Se₄SnZn₂ (P4̄2m), neutral Se vacancy defect (Vac_Se), 28-atom supercell; mBJ; calculated largest energy gap near the Fermi level 1.316 eV; calculated ε(lowest unoccupied) − ε(highest occupied) 1.316 eV
γ-magnesium orthogermanate, Lu on the Mg site (Lu_Mg), 1 of 8 replaced; r2SCAN meta-GGA; calculated largest energy gap near the Fermi level 3.320 eV; calculated ε(lowest unoccupied) − ε(highest occupied) 0.000 eV; vs experiment: Mg2GeO4 (spinel, Fd-3m): optical gap = 5.1 eV (film, spectroscopic ellipsometry)
Cd₂HgSeTe₂ (P3m1); HSE06 hybrid DFT; calculated largest energy gap near the Fermi level 0.381 eV; calculated ε(lowest unoccupied) − ε(highest occupied) 0.381 eV
Cu2GeSSe2 (Cm); N12; calculated largest energy gap near the Fermi level 0.292 eV; calculated ε(lowest unoccupied) − ε(highest occupied) 0.292 eV
spinel cadmium chromium sulfide, P on the S site (P_S), 12.5% P-doped; HSEsol; calculated largest energy gap near the Fermi level 0.847 eV; calculated ε(lowest unoccupied) − ε(highest occupied) 0.000 eV; total magnetic moment per cell 11.07 Bohr magnetons; maximum local spin moment 3.135 Bohr magnetons; vs experiment: undoped CdCr2S4 (spinel, Fd-3m): optical gap = 1.6 eV (300 K, approximate)
ordered PbS₀.₇₅Se₀.₂₅ (R3̄m); DSH; calculated largest energy gap near the Fermi level 0.663 eV; calculated ε(lowest unoccupied) − ε(highest occupied) 0.663 eV
ordered Mg₀.₂₅Zn₀.₇₅S₀.₅Se₀.₅ (R3m); TPSS; calculated largest energy gap near the Fermi level 1.715 eV; calculated ε(lowest unoccupied) − ε(highest occupied) 1.715 eV
hexagonal InGaO3 (P63/mmc), Cu substituting for Ga, 1 in 6; HSE06 hybrid DFT (remark: doubtful); calculated largest energy gap near the Fermi level 2.267 eV; vs experiment: undoped InGaO3 (β-Ga2O3 type, C2/m): band gap = 3.3 eV (approximate)
CSeY₂ (P6₃/mmc), Si on the C site (Si_C), 1 of 8 replaced; HISS; calculated largest energy gap near the Fermi level 0.496 eV; calculated ε(lowest unoccupied) − ε(highest occupied) 0.496 eV
2H β-gallium selenide, Ni on the Ga site (Ni_Ga), 1 of 16 replaced; HSE06+D3(BJ) (remark: doubtful: the run may have ended in a false, metastable or unconverged electronic or spin state); calculated largest energy gap near the Fermi level 0.395 eV; calculated ε(lowest unoccupied) − ε(highest occupied) 0.000 eV; vs experiment: undoped GaSe (P63/mmc): band gap = 1.92 eV (powder, diffuse reflectance)
scandium aluminate perovskite, Cd on the Sc site (Cd_Sc), 1 of 8 replaced; r2SCAN meta-GGA; calculated largest energy gap near the Fermi level 5.050 eV; calculated ε(lowest unoccupied) − ε(highest occupied) 0.000 eV
Cl₆KLiMn (P312); r2SCAN+rVV10; calculated largest energy gap near the Fermi level 1.691 eV; calculated ε(lowest unoccupied) − ε(highest occupied) 1.691 eV
SrCa2PbTe4 (P2/m), I substituting for Te (next to 3 Ca, 1 Pb and 2 Sr), 1 in 16; DFT (PBEsol); calculated largest energy gap near the Fermi level 1.879 eV; calculated ε(lowest unoccupied) − ε(highest occupied) 0.000 eV
At₂Cl₂Cs₂Pb (I4/mmm), neutral Cs vacancy defect (Vac_Cs), 35-atom supercell; DD-RSH-CAM (remark: doubtful: the k-mesh, or the interpolation on it, may be too coarse); calculated largest energy gap near the Fermi level 3.159 eV
CsGaSe2 (C2/c); HSE06 hybrid DFT; calculated largest energy gap near the Fermi level 3.465 eV; calculated ε(lowest unoccupied) − ε(highest occupied) 3.465 eV
lithium tantalate (P1̄), S on the O site (S_O) (site 2 of 3), 1 of 18 replaced; r2SCAN0; calculated largest energy gap near the Fermi level 5.775 eV; calculated ε(lowest unoccupied) − ε(highest occupied) 5.775 eV; vs experiment: undoped LiTaO3 (R3c): band gap = 4.7 eV
AgAlCdTe₃ (Cm); r2SCAN meta-GGA; calculated largest energy gap near the Fermi level 0.902 eV; calculated ε(lowest unoccupied) − ε(highest occupied) 0.902 eV
Ag₃Se₄V (P4̄3m), neutral Ag interstitial (Agᵢ), 32-atom supercell; mBEEF; calculated largest energy gap near the Fermi level 0.280 eV; calculated ε(lowest unoccupied) − ε(highest occupied) 0.000 eV
rock-salt lead selenide (Fm3̄m), Lu on the Pb site (Lu_Pb), 25% Lu-doped; optB86b-vdW; calculated largest energy gap near the Fermi level 0.504 eV; calculated ε(lowest unoccupied) − ε(highest occupied) 0.000 eV; vs experiment: undoped PbSe (rocksalt, Fm-3m): band gap = 0.26 eV (direct)
CsH4MnO2F4 (C2/c), neutral F vacancy (site 2 of 2), 24-atom cell; DFT (PBEsol); calculated largest energy gap near the Fermi level 0.968 eV; calculated ε(lowest unoccupied) − ε(highest occupied) 0.119 eV
elpasolite cesium sodium bismuth chloride; DFT-LDA; calculated largest energy gap near the Fermi level 3.451 eV; calculated ε(lowest unoccupied) − ε(highest occupied) 3.451 eV; vs experiment: optical gap = 3.1 eV (powder, diffuse reflectance)
Cl₂GeY₂ (R3̄m); HSE06+D3(BJ); calculated largest energy gap near the Fermi level 0.496 eV; calculated ε(lowest unoccupied) − ε(highest occupied) 0.496 eV
ordered Mg₀.₄Cd₀.₄Hg₀.₂Te (C2), neutral Hg-on-Cd antisite (Hg_Cd), 30-atom supercell; DD-r2SCANH; calculated largest energy gap near the Fermi level 2.148 eV; calculated ε(lowest unoccupied) − ε(highest occupied) 2.148 eV
Gd₃O₇Sb (Cmcm); HSE06 hybrid DFT; calculated largest energy gap near the Fermi level 4.513 eV; calculated ε(lowest unoccupied) − ε(highest occupied) 4.513 eV; maximum local spin moment 6.944 Bohr magnetons
potassium dichromate (C2/c); DD-RSH-CAM; calculated largest energy gap near the Fermi level 7.102 eV; calculated ε(lowest unoccupied) − ε(highest occupied) 7.102 eV
Sr2GeO4 (P21/c), S substituting for O (site 1 of 4), 1 in 16; DD-r2SCANH; calculated largest energy gap near the Fermi level 6.488 eV; calculated ε(lowest unoccupied) − ε(highest occupied) 6.488 eV
Ra2TlTaO6 (Fm-3m), Sn substituting for Tl, 1 in 4; r2SCAN+D3(BJ)-ATM; calculated largest energy gap near the Fermi level 2.407 eV; calculated ε(lowest unoccupied) − ε(highest occupied) 0.000 eV
monoclinic aluminum niobate, Re on the Nb site (Re_Nb), 1 of 6 replaced; optB86b-vdW (remark: doubtful); calculated largest energy gap near the Fermi level 2.348 eV
MgCdZn4S6 (R3m), neutral Zn-on-Cd antisite, 48-atom cell; r2SCAN meta-GGA; calculated largest energy gap near the Fermi level 2.344 eV; calculated ε(lowest unoccupied) − ε(highest occupied) 2.344 eV
strontium titanate (R3̄c), Ba on the Sr site (Ba_Sr), 1 of 8 replaced; HSE06 hybrid DFT (remark: doubtful); calculated largest energy gap near the Fermi level 3.331 eV; calculated ε(lowest unoccupied) − ε(highest occupied) 3.331 eV; vs experiment: undoped SrTiO3 (perovskite): band gap = 3.2 eV (approximate value)
CdCu₂S₃SeSn (Cm); HISS (remark: doubtful); calculated largest energy gap near the Fermi level 1.432 eV
ordered InP₀.₇₅As₀.₂₅ (I2₁2₁2₁), neutral As vacancy defect (Vac_As), 32-atom supercell; HSE06 hybrid DFT; calculated largest energy gap near the Fermi level 0.327 eV; calculated ε(lowest unoccupied) − ε(highest occupied) 0.000 eV